First-principles data

GdHICl [P-3m1]
functional: r2SCAN+rVV10
E_hull: 11 meV per atom
cohesive energy (E_coh): 4.07 eV/atom
density: 5.68 g/cm³
formation energy per atom including spin-orbit coupling: -1.718 eV/atom

ordered SrSn0.25Si0.75 [Pmm2]
functional: r²SCAN
interband part of Im ε(ω) at a photon energy of 0.5 eV: 12
interband part of Im ε(ω) at a photon energy of 0.75 eV: 11
interband part of Im ε(ω) at a photon energy of 1 eV: 9.1
interband part of Im ε(ω) at a photon energy of 1.25 eV: 5.3
interband part of Im ε(ω) at a photon energy of 1.5 eV: 5.5
interband part of Im ε(ω) at a photon energy of 2 eV: 8.9

C11H14N2O7S [P21]
functional: r2SCAN+rVV10 shifted to the HSE06 gap
refractive index in the long-wavelength limit: 1.67
ε_inf: 2.80
589 nm refractive index: 1.70
Δn (long-wavelength limit): 0.188
Δn(589 nm): 0.213
V-number: 37

RuPb2CaO6 [R-3]
functional: r²SCAN
volume: 13.8 Å^3/atom

C8H5BrN2S [P-1]
functional: r2SCAN+rVV10
minimum carbon–hydrogen bond distance d_min: 1.08 angstrom
minimum carbon–nitrogen bond distance d_min: 1.31 angstrom
distance between nearest carbon atoms: 1.37 angstrom
minimum carbon–sulfur bond distance d_min: 1.71 angstrom
minimum carbon–bromine bond distance d_min: 1.87 angstrom

SnTiCu2 [P4/mmm]
functional: r²SCAN
ρλ figure of merit along the worst transport axis: 29.8 ×10⁻¹⁶ Ω m²

Ca2SrSbO6 [P1]
functional: HSE06
computed lowest direct bandgap: 1.98 eV
computed band gap with SOC: 1.97 eV

GaSr2SbO6 [P21/c]
functional: HSE06
computed band gap E_g: 3.25 eV
experiment: GaSr2SbO6 (I4/m): band gap 3.52 eV (powder, 295 K, diffuse reflectance)